Computed values

formula & symmetry & system & theory & remark & result & measured \\
\hline
B$_2$HfW & Amm2 & - & r2SCAN & - & volume per atom 11.4 Å³ per atom & - \\
ScSnZn$_2$ & P4/mmm & - & LDA & - & theoretical band gap 0.00 eV & - \\
Ge9Si5 & R3m & - & HSE06 & - & theoretical band gap 1.01 eV & - \\
Pb$_3$MgSeSTe$_2$ & Pm, monoclinic & - & PBEsol & - & conduction-band effective mass 0.28 m_0 & - \\
Cu$_2$NbNi & Pmmn & - & optB86b-vdW & - & volume per atom 13.0 Å³ per atom & - \\
Cd$_3$Hg$_3$S$_4$Se$_2$ & P3m1 & - & HSE06 & - & formation energy per atom -0.50 eV/atom & - \\
Na2In3BrCl4 & C2/m & - & PBEsol & - & mean electronic dielectric constant ε$_∞$ 4.797; direction-averaged n(0) 2.190 & - \\
AgGe$_2$SrZn & I$\bar{4}$m2 & - & PET-OMat-S (machine-learned potential) & - & G$_H$ 29.18 GPa; VRH-averaged elastic modulus E 74.55 GPa; elastic constant C$_{11}$ 98.63 GPa; elastic constant C$_{12}$ 25.25 GPa; elastic constant C$_{13}$ 37.86 GPa; elastic constant C$_{33}$ 105.0 GPa & - \\
Bi$_2$O$_8$SbV & I$\bar{4}$ & - & LDA & - & formation energy per atom -1.96 eV/atom & - \\
Fr2TlInBr6 & Fm-3m & - & HLE16 & - & theoretical band gap 2.47 eV & - \\
ordered Sn$_{0.25}$Si$_{0.75}$ & Pmmn & under biaxial strain of -1.5% in the (010) plane & HSE06 & - & unit-cell edge length a 3.970 angstrom; unit-cell edge length b 8.143 angstrom; lattice parameter c 5.649 angstrom; theoretical density 3.691 g cm⁻³; ⟨d$_{NN}$⟩ 2.390 angstrom; minimum distance from Sn to its nearest neighbors 2.535 angstrom & - \\
SnGe3S8 & P-4 & - & PBEsol & - & B$_0$ 19 GPa & - \\
I$_6$MgV$_2$ & C2/m & - & rVV10 & - & lowest optical phonon frequency at Γ (imaginary shown as negative) 43.16 cm^-1 & - \\
Ga3P2As & C222 & - & r2SCAN & - & volume per atom 21.0 Å³ per atom & - \\
Cd$_2$KMg$_2$P$_3$ & R$\bar{3}$m & - & r²SCAN0 & - & volume per atom 23.6 Å³ per atom & - \\
MgMoO$_4$ (magnesium molybdate) & C2/c & - & r2SCAN & - & volume per atom 11.3 Å³ per atom & MgMoO4 (C2/m): volume 13.23 Å³/atom (293 K, diffraction) \\
zinc-blende cobalt mononitride & - & at a pressure of 3 GPa & MACE-MPA-0 (machine-learned potential) & - & volume per atom 9.3 Å³ per atom & - \\
PdRuTi$_4$ & P4/mmm & under biaxial strain of -1% in the (001) plane & PBEsol & - & lowest optical phonon frequency at Γ (imaginary shown as negative) 105.8 cm^-1 & - \\
Be$_4$PbSSe$_4$ & I$\bar{4}$m2 & at the lattice parameters of CdBe$_4$SSe$_4$ & r²SCAN+SOC & - & theoretical band gap 0.30 eV & - \\
Ta2NiAu & P4mm & - & PBEsol & - & (ρλ)_ab 12.91 10⁻¹⁶ Ω m²; c-axis resistivity scaling figure of merit (ρ$_{0λ}$) 24.85 10⁻¹⁶ Ω m² & - \\
NaAgLiSb & P63mc & -1% biaxial strain in the (0001) plane & PBEsol & - & energy difference ΔE with respect to the unstrained lattice 1.279 meV per atom; average in-plane stress (tensile positive) -0.982 GPa & - \\
In3GaP2Sb2 & Cm & at 3 GPa & SG4 & - & volume per atom 26.7 Å³ per atom & - \\
Al$_2$Cu$_2$NiPt & P4mm & - & PBEsol & without LO-TO splitting & maximum zone-center phonon frequency (no LO-TO splitting) 329 cm^-1 & - \\
Br$_5$CaITh & P1 & - & HSE06+D3(BJ) & - & volume per atom 35.6 Å³ per atom & - \\
Al$_6$AsP$_2$Sb$_3$ & P3m1 & under biaxial strain of -1.5% in the (11$\bar{2}$0) plane & HISS & - & volume per atom 24.4 Å³ per atom & - \\
SiO2 & C2221 & - & r²SCAN+D3(BJ) & - & volume per atom 14.4 Å³ per atom & volume 15.08 Å³/atom (diffraction) \\
BiCsF$_6$K$_2$ & R3 & at the lattice parameters of CsRb$_2$BiF$_6$ & PET-MAD-S 1.6 (machine-learned potential) & without LO-TO splitting & maximum zone-center phonon frequency (no LO-TO splitting) 400 cm^-1 & - \\
Al$_4$As$_4$Ga$_2$NP & Cm & under +1.5% shear between [001] and [010] & PBEsol & without LO-TO splitting & maximum zone-center phonon frequency (no LO-TO splitting) 607 cm^-1 & - \\
Al$_3$InP$_2$Sb$_2$ & C2 & - & r2SCAN & - & theoretical density 4.035 g cm⁻³; ⟨d$_{NN}$⟩ 2.479 angstrom; unit-cell edge length a 13.10 angstrom; unit-cell edge length b 5.920 angstrom; lattice parameter c 5.933 angstrom; angle β between the conventional lattice vectors a and c 116.3 ° & - \\
Ta2Pb & I4/mmm & - & PET-OMat-S (machine-learned potential) & - & volume per atom 20.2 Å³ per atom & - \\
AgGeSn & F$\bar{4}$3m & - & PBEsol & - & lowest optical phonon frequency at Γ (imaginary shown as negative) 95.51 cm^-1 & - \\
Ba$_2$O$_5$Sb$_2$ & P2$_1$/c & - & LDA & - & theoretical band gap 1.48 eV & - \\